When a sheet of ZnCl2 is calculated with PET-MAD-S 1.6 (machine-learned potential) (remark: without LO-TO splitting), the top zone-centre optical mode is 267 cm⁻¹.

Experiment gives HfRu (Pm-3m) a volume of 16.90 Å³/atom (diffraction). We ran PBE on B2 HfRu (space group Pm-3m) and found that its volume per atom is 17.1 Å³ per atom.

We ran PBE+U on EuPt2S2Se (space group P41212) and found that its volume per atom is 27.1 Å³ per atom.

We ran LDA on BLiO4Pb (space group I-4) (remark: doubtful: it includes the strain energy of another functional's geometry) and found that its formation enthalpy is -1.93 eV/atom.

We ran PBE on a sheet of PbO and found that its ionization potential is 4.51 eV.

We ran LDA on CaCu5 (space group P6/mmm) (+1.5% biaxial strain in (0001), no Poisson relaxation) and found that its DOS near EF (about ±0.2 eV) is 0.412 states/eV per atom.

We ran PBE on RbScO2 (space group P63/mmc) (-3% biaxial strain in the (0001) plane) and found that its perpendicular strain ε⊥ along the (0001) normal is 1.026 %.

We ran PBE on Hf3S8Sn (space group P-4m2) and found that its density ρ is 5.963 g/cm3, its average nearest-neighbour interatomic distance is 2.519 angstrom, its lattice parameter along the a axis is 4.375 angstrom, its c-axis lattice parameter is 13.25 angstrom and its average Sn-site bond length (4 nearest neighbors) is 2.570 angstrom.